Computed values

| Formula | Symmetry | System | Method | Volume [A^3/atom] | experiment |
|---|---|---|---|---|---|
| CuAl2Se4 | I-42m | - | AM05 | 23.0 | - |
| Ga2Al2P3As | Fmm2 | - | rev-vdW-DF2 | 21.5 | - |
| MoCoPt2 | Cmcm | - | DFT-PBEsol | 13.8 | - |
| TiNbNi | I4mm | - | DFT-r2SCAN | 15.1 | - |
| Be4CdTe5 | I-4m2 | ε_[001] = -0.8%, uniaxial | HISS | 24.4 | - |
| MgAgGaSe3 | Cm | - | DFT-r2SCAN | 25.4 | - |
| TaNbGe | Fmmm | - | DFT-HSE06 | 16.8 | - |
| L12 Mn3Pt | - | ε_[110] = -1.2%, uniaxial | DFT-HSE06 | 16.1 | unstrained Mn3Pt (Pm-3m): volume 14.08 Å³/atom (diffraction) |
| HfWSi | P4/nmm | - | PET-OMat-S (machine-learned potential) | 17.1 | - |
| HfPdCuSn2 | I-4m2 | - | PET-OMat-S (machine-learned potential) | 19.7 | - |
| ScAlN2 | P4/nmm | at 1.5 GPa | SOGGA | 9.8 | - |
| WN | Cm | - | optB86b-vdW | 11.0 | WN (P-6m2): volume 10.23 Å³/atom (diffraction) |